crystal  space group  system  functional  computed direct band gap [eV]  expt.
ordered Ga0.5Al1.5O3  Cm  -1% biaxial strain parallel to (100)  LDA  3.762  Ga0.5Al1.5O3 (alloy, R-3c): band gap 7.88 eV (film, XPS energy-loss onset)
SiO2  Cc  +2.4% shear strain between [100] and [010]  HSE06@PBE  7.429  unstrained SiO2 (P42/mnm): optical gap 8.75 eV (single crystal, 290 K, optical absorption threshold)
In3GaAl2N6  P3m1  -  PBEsol+D3(BJ)  0.244  -
In3Ga4AlTe8  P3m1  -  PBEsol+D3(BJ)  0.331  -